Simulation summary

trigonal Al3P2As (space group P3m1, no. 156), fixed Ga3P2As cell by r2SCAN meta-GGA → computed smallest direct gap 2.895 eV
tetragonal ordered Ge0.5Si0.5O2 (space group I-4, no. 82), -3% [100] uniaxial strain, lateral dimensions fixed by GGA-PBEsol → electron band mass 0.55 m_e
NiAs-type CuSn by GGA-PBEsol → stiffness matrix element C13 57.30 GPa, stiffness matrix element C33 169.2 GPa, stiffness matrix element C44 54.84 GPa, νH 0.311, aggregate compressional wave velocity VP 4.197 km/s, isotropic aggregate VS 2.200 km/s
bct indium by GGA-PBEsol → density 7.468 g/cm^3, mean nearest-neighbor separation 3.213 angstrom, average nearest-neighbor distance at the 8-coordinate In site 3.213 angstrom [experiment: density = 7.3 g/cm³ (distorted fcc)]
trigonal Mg3Se2Te (space group P3m1, no. 156), (0001) biaxial strain, ε = -0.75% by GGA-PBEsol → total energy per atom referenced to zero strain 0.765 meV atom⁻¹, mean in-plane stress (negative in compression) -0.509 GPa
trigonal Zn2Cd4Se3Te3 (space group P3m1, no. 156) by PET-OMAD-S (machine-learned potential) → stiffness matrix element C44 14.03 GPa, νH 0.345, aggregate compressional wave velocity VP 3.464 km/s, isotropic aggregate VS 1.686 km/s, elastic Debye temperature θD 183.4 K
tetragonal Cs4SnPbCl12 (space group P4/mmm, no. 123) by AM05 → computed VBM–CBM gap 1.64 eV
rhombohedral KTO (space group R-3, no. 148) by MACE-MPA-0 (machine-learned potential) → volume 15.8 Å³ per atom [experiment: KTaO3 (Pm-3m): volume = 12.69 Å³/atom (298 K, diffraction)]
tetragonal ordered Sn0.5Ge0.5Se (space group P4mm, no. 99) by rVV10 → volume 27.4 Å³ per atom
zinc-blende aluminum phosphide, (001) biaxial strain, ε = +2.25% by RPBE → static k value 10.5 [experiment: unstrained AlP (F-43m): static permittivity = 10.2 (approximate value)]
Hf3CrC2N2 (space group P4mm) by GGA-PBE → DOS near EF (about ±0.2 eV) 0.236 states/eV per atom, spin polarization near EF 19.58 %, maximum spin magnetic moment on a single atom 2.699 μB
CuBiS2 (space group P4/mmm) by GGA-PBE → volume 21.1 Å³ per atom [experiment: CuBiS2 (Pnma): volume = 21.81 Å³/atom (diffraction)]
cubic ordered Si0.375Ge0.625 (space group P-43m, no. 215) by GGA-PBE → volume 22.4 Å³ per atom
AuBe5-type ZrNi5 (space group F-43m), -2.4% biaxial strain in the (111) plane, other dimensions held by GGA-PBE (remark: doubtful) → magnetization M 0.07 μB/atom
monoclinic Fe2PtPdNi2 (space group P2/m, no. 10) by EAM (force field) → volume 12.4 Å³ per atom
hexagonal MoSSe (space group P-6m2, no. 187), uniaxial strain ε = +0.5% along [0001] by r²SCAN+rVV10 → computed VBM–CBM gap 0.76 eV [experiment: MoSSe (P3m1): optical gap = 1.78 eV (film, 1 layer, 0 K, photoluminescence of the neutral exciton)]
monoclinic LiYO2, (001) biaxial strain, ε = -1.2% by GLLB-SC (remark: doubtful) → direction-averaged hole mass mh (harmonic mean) 1.535 m_e
monoclinic PdBrCl (space group Cc, no. 9) by rev-vdW-DF2 → formation energy -0.54 eV/atom
Sn (space group Pm-3m) by RPBE → volume 30.6 Å³ per atom [experiment: Sn (I41/amd): volume = 27.06 Å³/atom (298 K, diffraction)]
rutile germania (space group P4_2/mnm, no. 136), (001) biaxial strain, ε = -2% by GGA-PBEsol → cell parameter a 4.346 angstrom, c-axis length 2.933 angstrom, density 6.271 g/cm^3, mean nearest-neighbor separation 1.877 angstrom, minimum first-shell distance around O 1.877 angstrom, maximum first-shell bond length around oxygen 1.893 angstrom [experiment: unstrained GeO2 (rutile, P42/mnm): a = 4.403, c = 2.866 Å; unstrained GeO2 (tetragonal, P42/mnm): density = 6.3 g/cm³]
monoclinic Dy4MnSe7 (space group Cm, no. 8) by GGA-PBE → formation energy -1.88 eV/atom
monoclinic ordered In0.75Ga0.25Te0.25Se0.75 (space group Pm, no. 6), -2.25% (001) biaxial strain, out-of-plane dimension fixed by PET-MAD-S 1.6+D3(BJ) (machine-learned potential) → total energy per atom referenced to zero strain 9.020 meV atom⁻¹, mean in-plane stress (negative in compression) -2.298 GPa
alpha-Ga4GeO8 (space group C2/m) by HSE06@PBE → computed VBM–CBM gap 3.70 eV
rhombohedral ordered Mg0.2Zn0.8O (space group R3m, no. 160), (10-10) biaxial strain, ε = -2% by rigid-ion Morse (force field) → volume 11.5 Å³ per atom